Calculated properties

r2SCAN+rVV10 gives a neutral Se vacancy in Hg3W8Se16 in P-3m1 a M$_{tot}$(with vacancy) − M$_{tot}$(pristine) of 0.00 μ_B.

r2SCAN+rVV10 predicts that HgI2-type zinc chloride has a cell volume per atom of 23.6 Å³/atom. When ZnCl2 (P21/c) is measured, the volume is 25.33 Å³/atom (diffraction).

r²SCAN predicts that Ba2BiV2O7(PO4) in P21/c has an ε$_∞$ (r2SCAN) of 3.78.

r2SCAN+rVV10 predicts that a (201) slab of monoclinic potassium iridium telluride (KIrTe$_3$) in #11 has a specific surface energy of 0.44 J m⁻².

r²SCAN predicts that rhombohedral calcium magnesium oxide in #166 has a magnetization M of 0.00 μ_B/atom.

r²SCAN predicts that orthorhombic Lu-Co-Ni compound Lu$_5$Co$_6$Ni$_5$ in #44 has a cell volume per atom of 14.4 Å³/atom.

r²SCAN gives monoclinic BaGd$_7$Sc$_8$HO$_{15}$ in #8 a D$_{calc}$ of 5.33 g cm⁻³, an energy above the convex hull of competing phases of 152 meV atom⁻¹ and a crystal binding energy relative to isolated atoms of 6.22 eV atom⁻¹.

r2SCAN+U predicts that monoclinic vanadium(V) oxide in #9 has an elastic shear modulus of 25 GPa and an E of 60 GPa.